stillwellite-type lanthanum borogermanate (P31) by an estimate of Ce³⁺'s light (r²SCAN+U ΔSCF and a learned potential's force constants, scaled to measurement) => estimated Ce³⁺ 5d→4f emission energy 3.52 eV
LaMgAl11O19 (P63mc) by an estimate of Ce³⁺'s light (r²SCAN+U ΔSCF and a learned potential's force constants, scaled to measurement) => estimated Ce³⁺ 5d→4f emission energy 3.98 eV
sodium calcium pyrophosphate (P-1) by an estimate of Ce³⁺'s light (r²SCAN+U ΔSCF and a learned potential's force constants, scaled to measurement) => estimated Ce³⁺ 5d→4f emission energy 3.84 eV
NaLaP2S6 (P-31c) by an estimate of Ce³⁺'s light (PBEsol ΔSCF and a learned potential's force constants, scaled to measurement) => estimated Ce³⁺ 5d→4f emission energy 2.43 eV
6H-Ba3SrTa2O9 by an estimate of Ce³⁺'s light (r²SCAN+U ΔSCF and a learned potential's force constants, scaled to measurement) => estimated Ce³⁺ 5d→4f emission energy 2.55 eV
Ca2HfO4 (Pbam) by an estimate of Ce³⁺'s light (r²SCAN+U ΔSCF and a learned potential's force constants, scaled to measurement) => estimated Ce³⁺ 5d→4f emission energy 2.56 eV
KGdSiS4 (P21/m) by an estimate of Ce³⁺'s light (r²SCAN+U ΔSCF and a learned potential's force constants, scaled to measurement) => estimated Ce³⁺ 5d→4f emission energy 2.72 eV
strontium thioaluminate (Cccm) by an estimate of Ce³⁺'s light (r²SCAN+U ΔSCF and a learned potential's force constants, scaled to measurement) => estimated Ce³⁺ 5d→4f emission energy 3.13 eV
HeSr3Al2O6 (I4/mmm) by an estimate of Ce³⁺'s light (r²SCAN+U ΔSCF and a learned potential's force constants, scaled to measurement) => estimated Ce³⁺ 5d→4f emission energy 2.54 eV
tetragonal barium peroxide (I4/mmm) by an estimate of Ce³⁺'s light (r²SCAN+U ΔSCF and a learned potential's force constants, scaled to measurement) => estimated Ce³⁺ 5d→4f emission energy 2.76 eV
BaAl2O(BO3)2 (R32) by an estimate of Ce³⁺'s light (r²SCAN+U ΔSCF and a learned potential's force constants, scaled to measurement) => estimated Ce³⁺ 5d→4f emission energy 4.14 eV
RbGdHgS3 (Cmcm) by an estimate of Ce³⁺'s light (r²SCAN+U ΔSCF and a learned potential's force constants, scaled to measurement) => estimated Ce³⁺ 5d→4f emission energy 2.63 eV
Sr2BN2I (P21/m) by an estimate of Ce³⁺'s light (r²SCAN+U ΔSCF and a learned potential's force constants, scaled to measurement) => estimated Ce³⁺ 5d→4f emission energy 2.20 eV
brownmillerite dicalcium aluminate by an estimate of Ce³⁺'s light (PBEsol ΔSCF and a learned potential's force constants, scaled to measurement) => estimated Ce³⁺ 5d→4f emission energy 2.73 eV
Cs2BaCl4 (I-42d) by an estimate of Ce³⁺'s light (r²SCAN+U ΔSCF and a learned potential's force constants, scaled to measurement) => estimated Ce³⁺ 5d→4f emission energy 3.85 eV
Gd2Hf2O7 (Fd-3m) by an estimate of Ce³⁺'s light (r²SCAN+U ΔSCF and a learned potential's force constants, scaled to measurement) => estimated Ce³⁺ 5d→4f emission energy 3.24 eV
BaSrMgSi2O7 (P21) by an estimate of Ce³⁺'s light (r²SCAN+U ΔSCF and a learned potential's force constants, scaled to measurement) => estimated Ce³⁺ 5d→4f emission energy 3.67 eV
KSr2Si4O10F (P-1) by an estimate of Ce³⁺'s light (PBEsol ΔSCF and a learned potential's force constants, scaled to measurement) => estimated Ce³⁺ 5d→4f emission energy 3.37 eV
NaCaLuF6 (P3) by an estimate of Ce³⁺'s light (r²SCAN+U ΔSCF and a learned potential's force constants, scaled to measurement) => estimated Ce³⁺ 5d→4f emission energy 4.78 eV
GdHO (F-43m) by an estimate of Ce³⁺'s light (PBEsol ΔSCF and a learned potential's force constants, scaled to measurement) => estimated Ce³⁺ 5d→4f emission energy 2.32 eV
GdGaF6 (R-3) by an estimate of Ce³⁺'s light (r²SCAN+U ΔSCF and a learned potential's force constants, scaled to measurement) => estimated Ce³⁺ 5d→4f emission energy 4.34 eV
Y4Zr3O12 (P-1) by an estimate of Ce³⁺'s light (PBEsol ΔSCF and a learned potential's force constants, scaled to measurement) => estimated Ce³⁺ 5d→4f emission energy 2.56 eV
dolomite-type SrSn(BO3)2 (R-3) by an estimate of Ce³⁺'s light (r²SCAN+U ΔSCF and a learned potential's force constants, scaled to measurement) => estimated Ce³⁺ 5d→4f emission energy 3.81 eV
SrSCl (Cmce) by an estimate of Ce³⁺'s light (r²SCAN+U ΔSCF and a learned potential's force constants, scaled to measurement) => estimated Ce³⁺ 5d→4f emission energy 2.74 eV